Computed values

1. As2CoNi(11-20) surface (space group #164), film thickness 9.0 Å: SevenNet-l3i5 (machine-learned potential) specific surface energy 0.99 J m⁻²
2. AsBiF2N2 (space group #15), sheet, 1-layer: HSE06@PBE valence band maximum below the vacuum level 6.69 eV
3. face-centered cubic Co(111) surface, film thickness 12.2 Å: PBE average nearest-neighbor distance ⟨dNN⟩ 2.441 Å, height difference between the highest and lowest nuclei in the film 10.06 Å, separation of the closest pair of atoms 2.430 Å
4. ordered KTa0.5Nb0.5O3 (space group #123), neutral hydrogen interstitial defect (H_i), 30-atom simulation cell, with respect to the elemental phases: WC (remark: doubtful: it includes the strain energy of another functional's geometry) E_form 0.35 eV
5. IrPtSi2 (space group P21/m), Ag substituting for Ir, 1 in 8: PBE (remark: doubtful: it includes the strain energy of another functional's geometry) substitution energy E_sub 2.42 eV
6. AsIn3P2(100) surface (space group #119), film thickness 6.4 Å: HSE03 computed band-gap energy 1.02 eV
7. ordered Cs0.5K0.5GeI3 (space group #160): PBEsol heat of formation -0.98 eV/atom
8. Ge4PbSi3Sn8 (space group #156): PBEsol DOS near EF (about ±0.4 eV) 0.230 states/eV per atom, mixing energy relative to Sn2GeSi and Sn2GePb in the P3m1 structure -3.877 meV atom⁻¹
9. β-N4Si3, neutral missing silicon atom (v_Si), 28-atom host supercell, Si-rich regime: PBEsol (remark: doubtful: it includes the strain energy of another functional's geometry) E_form 11.82 eV
10. cubic O3Re, tantalum atom occupying a rhenium lattice site (Ta_Re), substitution level 1/8: r2SCAN (remark: doubtful) substitution energy E_sub -3.72 eV
11. IrO4W (space group #109), neutral missing iridium atom (v_Ir), 24-atom simulation cell, with respect to the elemental phases: r²SCAN+SOC (remark: doubtful: it includes the strain energy of another functional's geometry) E_form -1.73 eV
12. Heusler Co2FeIn(110) surface (space group #225), film thickness 4.2 Å: PBE (remark: doubtful: it includes the strain energy of another functional's geometry) specific surface energy 1.72 J m⁻²
13. Ag6AlSn (space group #25), neutral missing tin atom (v_Sn), 32-atom simulation cell, with respect to the elemental phases: r2SCAN (remark: doubtful: it includes the strain energy of another functional's geometry) E_form 1.05 eV
14. ordered In0.5Ga0.25Al0.25Sb(010) surface (space group #8), film thickness 9.1 Å: PBE average nearest-neighbor distance ⟨dNN⟩ 2.734 Å, height difference between the highest and lowest nuclei in the film 7.558 Å, separation of the closest pair of atoms 2.670 Å
15. zinc-blende Sn0.5Ge0.5: PET-OMat-S (machine-learned potential) K0 43 GPa
16. MnVO4 (space group Cmmm), (100) surface, 9.5 Å film: SevenNet-l3i5 (machine-learned potential) specific surface energy 0.95 J m⁻²
17. α-SiZr(001) surface, film thickness 10.6 Å: BLYP (remark: doubtful: it includes the strain energy of another functional's geometry) specific surface energy 1.80 J m⁻²
18. NbS4V (space group #187): PBE+D3(BJ) DOS near EF (about ±0.4 eV) 0.606 states/eV per atom, spin polarisation of the electronic states near the Fermi level -13.64 %, highest spin magnetic moment among all atomic sites 0.713 μ_B
19. Ti2Ag (space group I4/mmm), (001) surface, 12.1 Å film: PET-OMat-S (machine-learned potential) specific surface energy 2.51 J m⁻²
20. ordered Mg0.5Hg0.5Se0.5Te0.5(11-20) surface (space group #160), film thickness 8.9 Å: PBEsol CBM depth below vacuum 4.24 eV
21. ordered W0.25Mo0.75S2 (space group #187), neutral missing tungsten atom (v_W), 48-atom simulation cell, with respect to the elemental phases: PET-OMAD-S+D3(BJ) (machine-learned potential) E_form 6.18 eV
22. NiPtV(010) surface (space group #44), film thickness 11.0 Å: PBE specific surface energy 2.74 J m⁻²
23. Ag2Cl6Re (space group #148), neutral missing silver atom (v_Ag), 36-atom simulation cell, with respect to the elemental phases: PET-OMat-S (machine-learned potential) (remark: not the ground state; doubtful: it includes the strain energy of another functional's geometry) E_form 0.06 eV
24. InN, (11-20) film, roughly 7 Å in thickness, outermost In sites occupied by Ga: PBEsol average nearest-neighbor distance ⟨dNN⟩ 1.932 Å, z_max − z_min of the atomic positions 4.780 Å, nearest-neighbor distance between a substituted site and the rest of the film 1.849 Å
25. AlCuTe2 (space group #166), lead atom occupying a copper lattice site (Pb_Cu), substitution level 1/7: PBE+D3(BJ) (remark: doubtful: it includes the strain energy of another functional's geometry) substitution energy E_sub -0.10 eV
26. ordered PbZr0.5Ti0.5O3 (space group #99), neutral missing oxygen atom (v_O) (next to 1 Ti), 30-atom simulation cell, with respect to the elemental phases: PBE (remark: doubtful: it includes the strain energy of another functional's geometry) E_form 4.94 eV
27. ordered Bi2Se1.5STe0.5 (space group #8): HSE06 computed band-gap energy 0.67 eV
28. Al3As2Ga2InP4 (space group #8): PET-OMat-S (machine-learned potential) mean atomic volume 22.6 Å³/atom
29. ordered PbS0.6Se0.4(010) surface (space group #71), film thickness 12.2 Å: PBEsol valence band maximum below the vacuum level 4.52 eV
30. CuPd3 (space group #221): MEAM (force field) S-wave velocity of the polycrystalline material 2.092 km/s, θD from the mean sound velocity 293.0 K
31. ordered InSe0.75S0.25 (space group #156), zinc atom occupying an indium lattice site (Zn_In) (site 4 of 4), substitution level 1/16: PBE+D3(BJ) cell parameter a 3.996 Å, cell length c 16.16 Å, mean distance between the dopant and its 4 nearest neighbours 2.460 Å, volumetric strain based on volume per atom -2.076 %
32. orthorhombic GeSe, sheet, 4-layer-thick film: rev-vdW-DF2 CBM depth below vacuum 3.91 eV; vs lab value: GeSe (Pnma): electron affinity = 4.27 eV (ionisation energy less the band gap)